{"formula": "Al2In2N3As", "sg": "Pm", "xc": "r2SCAN+SOC", "density of states within about 0.4 eV of the Fermi energy [states/eV per atom]": 0.116}
{"formula": "NaLi3TiS4", "sg": "P-43m", "xc": "HSE06+BSE", "binding energy E_bind of the lowest momentum-direct exciton [eV]": 1.676, "energy of the lowest optically active exciton [eV]": 2.525}
{"formula": "Nb4B2SnTe", "sg": "P-6m2", "xc": "MS-PBEl", "density of states within about 0.2 eV of the Fermi energy [states/eV per atom]": 0.402}
{"formula": "SnPt3Sr2", "sg": "R-3m", "xc": "r2SCAN", "calculated density [g/cc]": 11.36, "nearest-neighbor distance averaged over all atoms [Å]": 2.926, "lattice constant a [Å]": 5.803, "length of lattice vector c [Å]": 13.21, "mean Pt-site bond distance (CN = 12) [Å]": 3.078}
{"formula": "TiAu5", "sg": "Cmmm", "xc": "r2SCAN", "magnetization M [μB per atom]": 0.17}
{"formula": "NaAsS2", "sg": "Cc", "xc": "r2SCAN", "ε(0)": 7.9}
{"formula": "ordered In0.25Al0.75N", "sg": "Amm2", "case": "[100] axis strained uniaxially by -2.4%", "xc": "HSE06", "calculated bandgap [eV]": 3.09}
{"formula": "Rb4AuCl3", "sg": "Cmmm", "xc": "r2SCAN", "calculated density [g/cc]": 3.560, "nearest-neighbor distance averaged over all atoms [Å]": 3.319, "lattice constant a [Å]": 9.513, "unit-cell parameter b [Å]": 13.40, "length of lattice vector c [Å]": 4.720, "mean Cl-site bond distance (CN = 6) [Å]": 3.330}
{"formula": "Ga3La2C", "sg": "Imm2", "xc": "AM05", "density of states within about 0.2 eV of the Fermi energy [states/eV per atom]": 0.468}
{"formula": "Hg3GeO4", "sg": "P1", "xc": "HSE06+D3(BJ)", "cell volume per atom [A^3/atom]": 17.7}
{"formula": "PtLi2Na2O4", "sg": "C2/m", "xc": "PBEsol", "remark": "doubtful", "harmonic mean of the directional hole effective masses [m0]": 2.305}
{"formula": "SnGeSi", "sg": "C2/m", "case": "(100) plane strained biaxially by -1.6%", "xc": "LDA", "density of states within about 0.2 eV of the Fermi energy [states/eV per atom]": 0.025, "E_strained − E_unstrained [meV/atom]": 6.062, "average in-plane stress (σxx + σyy)/2 (tensile > 0) [GPa]": -2.521}
{"formula": "VWN", "sg": "P2/m", "xc": "r2SCAN", "calculated density [g/cc]": 12.35, "nearest-neighbor distance averaged over all atoms [Å]": 2.066, "lattice constant a [Å]": 4.793, "unit-cell parameter b [Å]": 2.838, "length of lattice vector c [Å]": 5.061, "conventional unit cell angle β [deg]": 103.6}
{"formula": "SrAlSn", "sg": "P-6m2", "xc": "PBEsol", "E_f [eV per atom]": -0.44}
{"formula": "Mg7CdO8", "sg": "R-3m", "xc": "PBEsol", "remark": "without LO-TO splitting", "highest Γ-point phonon frequency [1/cm]": 670}
{"formula": "hafnium germanate", "sg": "I-4m2", "xc": "r2SCAN", "remark": "doubtful: two programs disagree under PBEsol", "c-axis phonon thermal conductivity κph at room temperature [W/mK]": 10.46}
{"formula": "Fe2CrCSn", "sg": "P4/mmm", "case": "[001] axis strained uniaxially by +1.5%", "xc": "r2SCAN", "cell volume per atom [A^3/atom]": 12.5}
{"formula": "RuLaCa2Sr", "sg": "P4/mmm", "xc": "vdW-DF", "density of states within about 0.2 eV of the Fermi energy [states/eV per atom]": 0.805}
{"formula": "Cu3Au-type NiPt3", "case": "applied [110]–[001] shear of +4.5%", "xc": "r2SCAN", "remark": "doubtful", "magnetization M [μB per atom]": 0.42}
{"formula": "ordered Ga0.5In0.5AlO3", "sg": "P-3m1", "xc": "r2SCAN+rVV10", "harmonic mean of the directional hole effective masses [m0]": 1.487}
{"formula": "Nb4Ta3", "sg": "I4/mmm", "case": "(001) plane strained biaxially by -0.8%", "xc": "r2SCAN", "lattice constant a [Å]": 3.281, "length of lattice vector c [Å]": 23.32, "calculated density [g/cc]": 12.10, "nearest-neighbor distance averaged over all atoms [Å]": 2.853, "shortest Ta nearest-neighbour distance [Å]": 2.856, "longest Ta bond length in the first coordination shell [Å]": 2.861}
{"formula": "YLaRbKTe4", "sg": "P2/m", "case": "+1.6% biaxial (001) strain at constant perpendicular cell length", "xc": "r2SCAN", "remark": "without LO-TO splitting", "highest Γ-point phonon frequency [1/cm]": 157}
{"formula": "AlVO4", "sg": "F-43m", "case": "-1% biaxial strain in the (001) plane", "xc": "CHGNet 0.3.0 (machine-learned potential)", "remark": "without LO-TO splitting", "highest Γ-point phonon frequency [1/cm]": 955}
{"formula": "Zn4AgAu3", "sg": "R-3m", "case": "applied [0001]–[11-20] shear of +3.38%", "xc": "HSE06", "calculated bandgap [eV]": 0.00}
{"formula": "GaIn5As2Sb4", "sg": "C2", "xc": "r2SCAN", "cell volume per atom [A^3/atom]": 31.8}
{"formula": "VNb3Ta2C3", "sg": "P3m1", "xc": "LDA", "cell volume per atom [A^3/atom]": 13.0}
{"formula": "stannite AZTS", "case": "(110) plane strained biaxially by +1%", "xc": "RS-DDH", "calculated smallest direct gap [eV]": 1.408}
{"formula": "CuIr2Ta", "sg": "Immm", "xc": "HSE06", "calculated bandgap [eV]": 0.00}
{"formula": "strontium disilicide", "sg": "P63/mmc", "observed": "SrSi2 (I41/amd): formation enthalpy -120.9 kJ/mol (298 K, Knudsen effusion mass spectrometry and weight loss)", "xc": "r2SCAN", "E_f [eV per atom]": -0.39}
{"formula": "Al3Ni4W", "sg": "I4/mmm", "xc": "PBEsol+SOC", "density of states within about 0.2 eV of the Fermi energy [states/eV per atom]": 0.525}
{"formula": "rock-salt SrO", "sg": "Fm-3m", "case": "+1.2% shear strain between [001] and [110]", "xc": "PET-OMAD-S (machine-learned potential)", "E_strained − E_unstrained [meV/atom]": 0.399, "τ [GPa]": 0.626}
{"formula": "GaHf2N", "sg": "R3m", "xc": "MACE-MPA-0 (machine-learned potential)", "remark": "without LO-TO splitting", "highest Γ-point phonon frequency [1/cm]": 345}